Formula; Space group; Case; Theory; Remark; Result; measured
Co1 Mn2 Sn1; F4̄3m; -1% (111) biaxial strain; HSE06; doubtful: the run may have ended in a false, metastable or unconverged electronic or spin state; magnetic moment per atom 2.26 μB/atom; unstrained Co1 Mn2 Sn1 (F-43m): saturation moment per atom 0.745 μB (polycrystal, 5 K, SQUID)
Cu1 In1 Mg1; P4/nmm; -; PBEsol; -; formation energy from the elements -0.04 eV per atom; -
Ge1 K2 S3 Se1 Th1; Pm; constrained to the K₂ThSnSeS₃ lattice; DD-r²SCANH+SOC; -; calculated Eg (direct) 3.465 eV; -
ordered InP₀.₈Sb₀.₂; I4̄m2; -3% (001) biaxial strain; r2SCAN; -; volume per atom 26.7 Å3/atom; -
Ge1 Sc1 Te3; P3̄1m; -; HSE06+D3(BJ); -; calculated band-gap energy 0.77 eV; -
FeGe2; I4/mcm; -; r2SCAN; without LO-TO splitting; maximum zone-center phonon frequency (no LO-TO splitting) 308 cm⁻¹; -
LaAu4In; F-43m; -; r2SCAN; -; highest Γ-point phonon frequency of the simulation cell 186.3 cm⁻¹; -
Hg2 Mg3 O6 Zn1; Pm; -; PBEsol; -; "Hill-averaged shear modulus GH 29.91 GPa; E_VRH 83.16 GPa; highest Γ-point phonon frequency of the simulation cell 686.3 cm⁻¹; ΔH_mix relative to Zn₂HgO₃ (R3̄m) and Mg₂HgO₃ (R3̄m) -1.788 meV per atom; isotropic Poisson ratio (VRH) 0.390; aggregate compressional wave velocity VP 4.727 km s⁻¹"; -
magnetite (Fe3O4); Fd-3m; +3% uniaxial strain along [001]; PBEsol; -; magnetic moment per atom 0.86 μB/atom; unstrained Fe3O4 (Fd-3m): saturation moment per atom 0.586 μB (approximate)
Cs4ZnP2; R-3m; +1.6% biaxial strain in the (0001) plane, other dimensions held; SevenNet-l3i5+D3(BJ) (machine-learned potential); -; "ΔE vs. the undeformed cell 1.916 meV per atom; direction-averaged in-plane stress σip (positive for tension) 0.424 GPa"; -
orthorhombic calcium metagermanate perovskite; -; -1.5% (100) biaxial strain; PET-MAD-S 1.6 (machine-learned potential); -; volume per atom 10.2 Å3/atom; unstrained CaGeO3 (Pnma): volume 10.32 Å³/atom (diffraction)
AlB2N3; Cm; +2% biaxial strain in the (001) plane; r²SCAN+rVV10; -; "ΔE vs. the undeformed cell 11.03 meV per atom; direction-averaged in-plane stress σip (positive for tension) 10.32 GPa"; -
Ba2 Bi1 O6 Os1; R3̄; at 3 GPa; r2SCAN; not the ground state; volume per atom 15.1 Å3/atom; -
NiPbO3; R3c; -; PBEsol; doubtful: the cells may be in different spin or electronic states, so their differences needn't come from the stated change; formation energy from the elements -0.88 eV per atom; -
Nb1 P2 V1; P3̄m1; -; HSEsol; -; calculated band-gap energy 0.00 eV; -
potassium metaarsenate (KAsO₃); R3̄; -; PBEsol; -; static relative permittivity 8.5; -
IrGe; Pnma; -; PET-OMat-S (machine-learned potential); -; volume per atom 16.0 Å3/atom; volume 15.37 Å³/atom (diffraction)
Fe1 Ge1 Ru1 Ti1; F4̄3m; +3% [001] uniaxial strain, lateral dimensions fixed; PBEsol; -; lowest zone-centre optic mode frequency (negative when imaginary) 204.6 cm⁻¹; -
Cr1 Rh2; P6₃/mmc; +1% (112̄0) biaxial strain; PBEsol+DMFT; -; "largest local d moment surviving at long times in the paramagnet 0.364 Bohr magnetons; highest instantaneous on-site magnetic moment of the d electrons 2.117 Bohr magnetons; mass enhancement m*/m 1.293"; -
Ta1 W2; Cmcm; -; SG4; -; N(E) within ~0.2 eV of EF 0.417 states/eV per atom; -
Ga1 Ru1 Sr2; R3m; -; PBEsol; without LO-TO splitting; maximum zone-center phonon frequency (no LO-TO splitting) 249 cm⁻¹; -
Ge2 Mo1 Ti3; P4/mmm; -; PBEsol; -; formation energy from the elements -0.47 eV per atom; -
Cs1 S2 Sc1; P6₃/mmc; -; LDA; -; volume per atom 24.1 Å3/atom; -
Ta2NbV3Mn6; Cmmm; +3% biaxial strain in the (010) plane, other dimensions held; r2SCAN; -; "mean NN distance 2.565 Å; d_min(V–first shell) 2.541 Å; maximum distance from V to its first-shell neighbors 2.592 Å"; -
Pd2 Tl3; P3̄m1; -; PET-OMat-S (machine-learned potential); -; volume per atom 23.1 Å3/atom; -
Hg3 Pb2 Te5; I4̄m2; -; optB86b-vdW+U; -; calculated band-gap energy 0.30 eV; -
Ag2 Al1 Zn2; I4/mmm; -; r2SCAN; -; calculated band-gap energy 0.00 eV; -
ZrPd2Au; I4/mmm; -; AM05; -; formation energy from the elements -0.75 eV per atom; -
Rh2 Ta1; Cmcm; -3.6% biaxial strain in (010), no Poisson relaxation; HISS; -; "N(E) within ~0.2 eV of EF 0.421 states/eV per atom; ΔE vs. the undeformed cell 86.96 meV per atom; direction-averaged in-plane stress σip (positive for tension) -28.38 GPa"; -
CrVO4-type gallium(III) phosphate; Cmcm; -; HSE06; -; calculated Eg (direct) 5.586 eV; GaPO4 (P3121): band gap 7.1 eV
InZnGa6; P4/mmm; -; PBEsol; doubtful: the cell is unstable against strain in DFT; "C11 51.99 GPa; C12 72.68 GPa; C13 56.64 GPa; C33 57.68 GPa; C44 5.23 GPa"; -
A-type yttrium sesquioxide; P3̄m1; +0.8% (0001) biaxial strain; HSE06; -; calculated Eg (direct) 6.005 eV; unstrained Y2O3 (Ia-3): band gap 5.5 eV